Computed values

r²SCAN+U predicts that Cu$_3$Fe$_2$O$_6$ in Im$\bar{3}$m, #229 has a volume of 12.4 Å³ per atom. DFT-r2SCAN gives CoCr$_3$Te$_6$ in P$\bar{3}$1m, #162 a volume of 24.6 Å³ per atom. DFT-r2SCAN gives Ga$_3$Ge$_2$ in Cmce, #64 a volume of 20.5 Å³ per atom. DFT-r2SCAN predicts that Y$_3$MoN$_5$ in P4/nmm, #129 has a volume of 15.3 Å³ per atom. DFT-r2SCAN predicts that La2NiSi in Amm2 has a volume of 24.2 Å³ per atom. r²SCAN+U+rVV10 predicts that VMoF$_8$ in P2$_1$/c, #14 has a volume of 13.9 Å³ per atom. revTPSS gives Fe$_2$IrBe in Imma, #74 a volume of 11.2 Å³ per atom. DFT-r2SCAN gives InZrN in P4/nmm, #129 a volume of 17.5 Å³ per atom. DFT-r2SCAN gives Ni$_{12}$Be$_5$AlSi$_6$ in P3, #143 a volume of 10.3 Å³ per atom. HSE06+D3 gives FeSnSe$_3$ in P$\bar{1}$, #2 a volume of 22.3 Å³ per atom. DFT-r2SCAN gives Ba$_3$B$_{12}$O$_2$ in I4/mmm, #139 a volume of 12.4 Å³ per atom. DFT-r2SCAN gives VCrGe2 in P21/m a volume of 15.5 Å³ per atom. DFT-r2SCAN predicts that ZnAl2Se4 in C2/m has a volume of 20.5 Å³ per atom. In the lab, ZnAl2Se4 (I-4) shows a volume of 23.58 Å³/atom (diffraction). DFT-r2SCAN predicts that Ba$_2$Fe$_3$IrAs$_4$ in Ibam, #72 has a volume of 21.3 Å³ per atom. SCAN gives YCuO3 in Pnma a volume of 11.2 Å³ per atom. r²SCAN+rVV10 predicts that zinc blende MgTe has a volume of 33.4 Å³ per atom. Experiment gives MgTe (P63mc) a volume of 32.42 Å³/atom (diffraction). DFT-r2SCAN gives Co$_2$Al$_2$Si in P$\bar{4}$c2, #116 a volume of 12.3 Å³ per atom. DFT-r2SCAN gives TaFe3 in Cmcm a volume of 12.9 Å³ per atom. DFT-r2SCAN predicts that Li$_5$BiO in Cmme, #67 has a volume of 14.4 Å³ per atom. DFT-r2SCAN predicts that U$_3$N$_5$ in P$\bar{1}$, #2 has a volume of 14.3 Å³ per atom. r²SCAN+rVV10 predicts that GaSnO$_2$ in C2/m, #12 has a volume of 14.9 Å³ per atom. r²SCAN+rVV10 predicts that IrPtSnSiSb in P2$_1$, #4 (spin-restricted) has a volume of 19.2 Å³ per atom. DFT-r2SCAN predicts that LaMnFeGaGe in Imm2 has a volume of 19.2 Å³ per atom. DFT-PBEsol gives NdNiO$_2$ in P4/mmm, #123 a volume of 12.2 Å³ per atom. Experimentally, NdNiO2 (P4/mmm) has a volume of 12.61 Å³/atom (diffraction).